Simulation summary

compound, symmetry, system, theory, remark, magnetization M [Bohr magnetons per atom], measured
IrIn₂BiO₈(010) surface, Cmmm, 3.5 Å film, DFT-r2SCAN, not the ground state, 0.17, -
MnGaGe, I4/mmm, -, DFT-HSE06, -, 1.19, "MnGaGe (P4/nmm): saturation moment per atom = 0.5533 μB (4.2 K, saturation magnetization)"
orthorhombic GdAlO₃(100) surface, -, 8.0 Å film, HSE12s, -, 1.40, -
YCo2P2, P4/nmm, -, PBEsol+SOC, -, 0.11, -
MnRuIrGe(110) surface, F4̄3m, 4.2 Å film, DFT-PBEsol, -, 0.80, -
LiNd₂O₃H, Immm, -, DFT-PBEsol, -, 0.86, -
CoPdNi2, P3m1, "(11-20) surface, 7.7 Å film", HISS, "doubtful: the cells may be in different spin or electronic states, so their differences needn't come from the stated change", 1.02, -
U₄O₈BrCl₃, -, two-dimensional structure, optB86b-vdW+U+SOC, -, 0.19, -
EuRhSi3, I4mm, "(100) surface, 6.2 Å film", DFT-HSE06, -, 1.40, -
RbTlLiMnH₆, P3m1, -, rev-vdW-DF2, -, 0.20, -
Mn₃Ir(111) surface, Pm3̄m, 8.2 Å film, v2-sregTM, "doubtful: the cells may be in different spin or electronic states, so their differences needn't come from the stated change", 0.14, -
IrCo₂Al, -, "slab cut parallel to the (110) plane, about 7 Å thick, with Ga for the outermost Al", DFT-HSE06, -, 1.08, -
Zr₆VGa₂, -, "slab cut parallel to the (101̄0) plane, about 13 Å thick (on the ordered crystal's own axes), with Al for the outermost Ga", optPBE-vdW, doubtful, 0.01, -
IrCo(001) surface, I4₁/amd, 9.3 Å film, DFT-PBEsol, doubtful, 0.29, -
FeIr₅(010) surface, Cm, 6.8 Å film, DFT-HSE06, -, 0.86, -
IrRh₂Co₄(100) surface, C2/m, 12.7 Å film, DFT-HSE06, -, 1.51, -